Computed values

With r2SCAN0, we obtain for wurtzite ZnPo a computed E$_g$ of 1.46 eV.
Calculations on MgIn2O4 in Cmce with AM05 yield a computed E$_g$ of 0.72 eV.
Calculations on C$_6$H$_4$ClBi$_3$ in P$\bar{1}$, triclinic with HISS yield a computed E$_g$ of 0.74 eV.
Calculations on Sn$_4$C$_2$TeSe in P$\bar{6}$m2, hexagonal (at 6 GPa) with HISS yield a computed E$_g$ of 0.00 eV.
Calculations on C18H12 in C2/c (at 0.5 GPa) with HSE06+D3 yield a computed E$_g$ of 3.15 eV. Experimentally, C18H12 (C2/c) at ambient pressure has an optical gap of 3.3 eV (20 K, transmission EELS).
Calculations on Al$_2$SSe$_2$ in Cc, monoclinic (+1% uniaxial strain along [001]) with DD-RSH-CAM yield a computed E$_g$ of 4.15 eV.
With HSE03, we obtain for Pt$_4$ScCa$_3$ in P4/mmm, tetragonal a computed E$_g$ of 0.00 eV.
With DFT-HSE06, we obtain for Sn$_7$HfB$_4$N$_4$ in Cm, monoclinic a computed E$_g$ of 0.00 eV.
Calculations on V$_2$Mg$_3$O$_8$ in R$\bar{3}$m, rhombohedral with DFT-PBEsol yield a computed E$_g$ of 3.08 eV. Experiment gives V2Mg3O8 (Cmce) an optical gap of 3.85 eV (fundamental absorption boundary, optical absorption).
Calculations on In$_2$ScKBr$_6$ in R3, rhombohedral with GW (G₀W₀@PBEsol) yield a computed E$_g$ of 4.44 eV.
With rev-vdW-DF2, we obtain for NbW3Se6Te2 in P-6m2 (+1.6% uniaxial strain along [1-100], other dimensions held) a computed E$_g$ of 0.00 eV.
With PBEsol+DMFT, we obtain for Cs2PdTeO6 in P-3m1 a computed E$_g$ of 2.96 eV.
Calculations on L12 AgPt$_3$ in Pm$\bar{3}$m, cubic (+0.5% uniaxial strain along [110]) with DFT-PBEsol yield a computed E$_g$ of 0.00 eV.
With DFT (LDA), we obtain for AsTe in Fm-3m (+3.6% shear strain between [001] and [110]) a computed E$_g$ of 0.00 eV.
Calculations on Y$_2$SrBaO$_5$ in P1, triclinic with M06 yield a computed E$_g$ of 5.35 eV.
With DFT-HSE06, we obtain for ZnCdTe$_2$ in Pna2$_1$, orthorhombic (-3.6% uniaxial strain along [001], other dimensions held) a computed E$_g$ of 2.00 eV.
Calculations on MgCaLi$_2$Br$_6$ in R3, rhombohedral (on the lattice of Li2CaMgCl6) with DD-RSH-CAM yield a computed E$_g$ of 7.23 eV.
Calculations on wurtzite InP in P63mc with DFT-r2SCAN yield a computed E$_g$ of 1.11 eV. When InP (P63mc) is measured, the band gap is 1.42 eV (nanostructure, 300 K, photoluminescence).
Calculations on Sc$_5$Ge$_3$ in P6$_3$/mcm, hexagonal (+1.5% biaxial strain in the (0001) plane) with DFT-HSE06 yield a computed E$_g$ of 0.00 eV.
Calculations on C$_{10}$H$_4$N$_4$S$_4$ in P2$_1$/c, monoclinic (at 4 GPa) with DD-RSH-CAM yield a computed E$_g$ of 2.83 eV. When C10H4N4S4 (P21/c) at ambient pressure is measured, the optical gap is 2.61 eV (powder, diffuse reflectance).
With HISS, we obtain for OsO3 in P6/mmm a computed E$_g$ of 0.00 eV.
Calculations on Mg$_3$Al$_3$Si$_2$TaO$_{14}$ in P321, trigonal with DFT-HSE06 yield a computed E$_g$ of 6.06 eV.
Calculations on HgBaAsF in P4/nmm, tetragonal (on the lattice of BaCdAsF) with HSEsol yield a computed E$_g$ of 0.20 eV.
Calculations on Pt$_5$Mo$_3$ in Pmm2, orthorhombic (+3.6% uniaxial strain along [100]) with DFT-HSE06 yield a computed E$_g$ of 0.00 eV.
Calculations on ZnCuAs in P6$_3$mc, hexagonal (-3% biaxial strain in the (11-20) plane) with DFT-HSE06 (remark: doubtful) yield a computed E$_g$ of 0.28 eV.
With DFT-HSE06, we obtain for FeCoPd6 in P4/mmm (-1.5% biaxial strain in the (001) plane) a computed E$_g$ of 0.00 eV.
Calculations on Sc$_3$Sb$_2$Te in C2/c, monoclinic with DFT-PBEsol (remark: doubtful: it relaxed to a cell whose proportions differ from the given one's by over 8%) yield a computed E$_g$ of 0.00 eV.
Calculations on Ni$_3$PtCo$_2$ in P3m1, trigonal (-1.2% biaxial strain in the (0001) plane) with DFT-r2SCAN yield a computed E$_g$ of 0.00 eV.
Calculations on CdMg$_2$I$_6$ in C2/m, monoclinic (at 4 GPa) with DFT (LDA) yield a computed E$_g$ of 2.03 eV.
Calculations on Hg₄SSeTe₂ in C2/m, No. 12 with DFT-r2SCAN yield a computed E$_g$ of 0.00 eV.
With HSE12s, we obtain for Ni$_2$Mn in P2$_1$/m, monoclinic (+3% uniaxial strain along [100]) a computed E$_g$ of 0.00 eV.
Calculations on LiO2Br in P42/ncm with HSE06+D3(BJ) yield a computed E$_g$ of 2.92 eV.